Simulation summary

| crystal | symmetry | case | measured | functional | remark | result |
|---|---|---|---|---|---|---|
| WC-type NbN | - | substitutional lithium impurity at the niobium site (LiNb), site fraction 1/18 | - | PBEsol | - | substitutional energy 2.20 eV |
| KNaTiF$_6$ | P312, no. 149 | neutral fluorine vacancy (VF), 27 atoms/cell | - | PBEsol+SOC | - | net spin magnetisation per cell 0.993 μB; maximum local spin moment 0.603 μB; maximum absolute local orbital moment 0.035 μB |
| CuFeSb | R-3m, no. 166 | - | CuFeSb (P4/nmm): ordered moment = 1.5 μB (for Fe, neutron powder diffraction) | PBEsol | - | electronic density of states near the Fermi level (within about 0.4 eV) 0.770 states/eV per atom; spin polarization near the Fermi level -38.98 %; maximum local spin moment 1.778 μB |
| CdHg$_5$Te$_6$ | P3m1, no. 156 | neutral mercury vacancy (VHg) (site 1 of 5), 36-site supercell, all Δμ = 0 relative to the elemental phases | - | LDA | doubtful: it includes the strain energy of another functional's geometry | formation enthalpy 1.96 eV |
| TiTaCo$_4$Pt$_2$ | Pmm2, no. 25 | neutral titanium antisite on the tantalum site (TiTa), 32 atoms/cell | - | r2SCAN+rVV10 | doubtful | electronic density of states near the Fermi level (within about 0.4 eV) 0.497 states/eV per atom; spin polarization near the Fermi level -75.95 %; net spin magnetisation per cell 11.99 μB; maximum local spin moment 1.447 μB |
| LuAlH$_4$F$_2$ | I4/mmm, no. 139 | - | - | PBEsol | - | max. Γ phonon freq. (computed cell) 1968 cm^-1 |
| HfTa2Mn3 | P4/mmm | (110) surface, 4.3 Å film | - | HSE06 | - | work function 4.50 eV |
| BaIrP | Cmce, no. 64 | (001) surface plane, 3.8 Å thick | - | PBEsol | - | computed bandgap 0.80 eV |
| Au$_4$Ag$_3$In$_2$ | C2/m, no. 12 | (001) surface plane, 8.4 Å thick | - | r2SCAN+SOC | - | computed bandgap 0.00 eV |
| Ti3FeIr2 | P4/mmm | - | - | r2SCAN | doubtful: a missing or small moment may come from starting with too little spin, or none | electronic density of states near the Fermi level (within about 0.4 eV) 0.716 states/eV per atom |
| ordered Cd$_{0.8}$Hg$_{0.2}$Te | I-4m2, no. 119 | (100) surface plane, 4.6 Å thick | - | r2SCAN+D3(BJ)-ATM | - | electron affinity (EA) 3.61 eV |
| HfGe$_2$BiO$_8$ | I-4m2, no. 119 | (100) surface plane, 6.8 Å thick | - | HSE06 | - | electronic density of states near the Fermi level (within about 0.2 eV) 0.150 states/eV per atom |